DFT results

B1 rubidium fluoride
functional: r²SCAN
mean atomic volume: 22.4 A^3/atom
measured: volume 22.43 Å³/atom (diffraction)

α-aluminum oxide
functional: GGA-PBE
mean atomic volume: 8.8 A^3/atom
measured: volume 8.53 Å³/atom (diffraction)

CdCs2Ge3S8 (No. 19)
functional: BEEF-vdW
mean atomic volume: 31.8 A^3/atom
measured: volume 28.32 Å³/atom (293 K, diffraction)

BaMn2P2 (No. 139)
functional: revTPSS
mean atomic volume: 19.7 A^3/atom
measured: volume 21.29 Å³/atom (diffraction)

copper iron selenide (No. 111)
functional: OFR2
mean atomic volume: 19.7 A^3/atom
measured: CuFeSe2 (P-42c): volume 21.12 Å³/atom (diffraction)

neodymium orthoferrite (NdFeO3)
functional: HSE
mean atomic volume: 11.8 A^3/atom
measured: volume 11.82 Å³/atom (293 K, diffraction)

cesium tetrachloromercurate (No. 62)
functional: MS2
mean atomic volume: 37.2 A^3/atom
measured: volume 35.76 Å³/atom (295 K, diffraction)

3R-zirconium dichloride
functional: revPBE
remark: it relaxed far from the starting structure
mean atomic volume: 30.0 A^3/atom
measured: volume 21.33 Å³/atom (diffraction)

zinc-blende ZnSe (No. 216)
functional: r²SCAN
mean atomic volume: 22.7 A^3/atom
measured: volume 22.76 Å³/atom (diffraction)

zircon-type yttrium orthovanadate
functional: rev-vdW-DF2
mean atomic volume: 13.4 A^3/atom
measured: volume 13.28 Å³/atom (diffraction)

zinc-blende beryllium telluride
functional: HSE
mean atomic volume: 22.3 A^3/atom

ErPt3 (Pm-3m)
functional: GGA-PBEsol
mean atomic volume: 16.4 A^3/atom
measured: volume 16.63 Å³/atom (diffraction)